Calculated properties

[PBE] alpha-AlAsO4: lattice parameter a = 5.141 Å, c-axis lattice parameter = 11.47 Å, mass per unit volume = 3.149 g/cm3, nearest-neighbor distance averaged over all atoms = 1.715 Å, average nearest-neighbor distance around As (CN = 4) = 1.706 Å; vs experiment: a = 5.028, c = 11.228 Å (diffraction), density = 3.359 g/cm³ (trigonal)
[PBE] HfMoSi [Pnma]: lattice parameter a = 6.956 Å, b lattice parameter = 3.502 Å, c-axis lattice parameter = 8.203 Å, mass per unit volume = 10.06 g/cm3, nearest-neighbor distance averaged over all atoms = 2.590 Å, smallest interatomic separation = 2.515 Å
[PBE+D3(BJ)] 2H-TaS2 [P63/mmc]: lattice parameter a = 3.300 Å, c-axis lattice parameter = 11.74 Å, mass per unit volume = 7.351 g/cm3, nearest-neighbor distance averaged over all atoms = 2.467 Å, average spacing between neighboring layers = 5.870 Å; vs experiment: a = 3.315 Å (powder X-ray diffraction), density = 6.86 g/cm³ (hexagonal)
[PBE] InGaAlP3 [P3m1], S atom occupying a P lattice site (next to 1 Ga and 3 In), 1-in-12 replacement: lattice parameter a = 3.999 Å, c-axis lattice parameter = 9.855 Å, mean distance between the dopant and its 4 nearest neighbours = 2.569 Å, change in cell volume per atom = 0.597 %
[PBE] ordered Sn0.5Ge0.5 [P63/mmc]: lattice parameter a = 4.106 Å, c-axis lattice parameter = 6.859 Å, mass per unit volume = 6.347 g/cm3, nearest-neighbor distance averaged over all atoms = 2.925 Å, smallest interatomic separation = 2.925 Å
[PBEsol] VSnO4 [Cmmm]: lattice parameter a = 6.498 Å, b lattice parameter = 6.530 Å, c-axis lattice parameter = 3.100 Å, mass per unit volume = 5.899 g/cm3, nearest-neighbor distance averaged over all atoms = 1.942 Å, smallest interatomic separation = 1.891 Å
[PBE] ordered In0.25Al0.75N [Pm]: lattice parameter a = 5.233 Å, b lattice parameter = 3.221 Å, c-axis lattice parameter = 5.631 Å
[PBE+D3(BJ)] BiSb3SeTe5 [Cm]: lattice parameter a = 7.376 Å, b lattice parameter = 4.258 Å, c-axis lattice parameter = 19.93 Å
[r2SCAN] Pb3S2Se [P-1], As atom occupying a S lattice site (site 3 of 3), 1-in-12 replacement: lattice parameter a = 4.277 Å, b lattice parameter = 8.530 Å, c-axis lattice parameter = 9.544 Å, mean distance between the dopant and its 6 nearest neighbours = 2.973 Å, change in cell volume per atom = -0.383 %
[PBE] alpha-Si3N4, Ga atom occupying a Si lattice site (site 2 of 2), 1-in-12 replacement: lattice parameter a = 7.912 Å, c-axis lattice parameter = 5.664 Å, mean distance between the dopant and its 4 nearest neighbours = 1.892 Å, change in cell volume per atom = 2.431 %
[PBE] SrFe2As2 [I4/mmm] (remark: doubtful): lattice parameter a = 3.969 Å, c-axis lattice parameter = 11.60 Å, mass per unit volume = 6.343 g/cm3, nearest-neighbor distance averaged over all atoms = 2.509 Å, smallest interatomic separation = 2.315 Å; vs experiment: a = 3.928, c = 12.392 Å (tetragonal ThCr2Si2-type (122), powder X-ray diffraction), density = 6.098 g/cm³ (ThCr2Si2 type, single crystal, 250 K, single-crystal x-ray diffraction)
[PBEsol] GeSi5 [Pm], Ga atom occupying a Si lattice site (site 1 of 10), dopant: Ga, 2.5%: lattice parameter a = 6.707 Å, b lattice parameter = 3.878 Å, c-axis lattice parameter = 9.513 Å, mean distance between the dopant and its 4 nearest neighbours = 2.406 Å, change in cell volume per atom = 0.340 %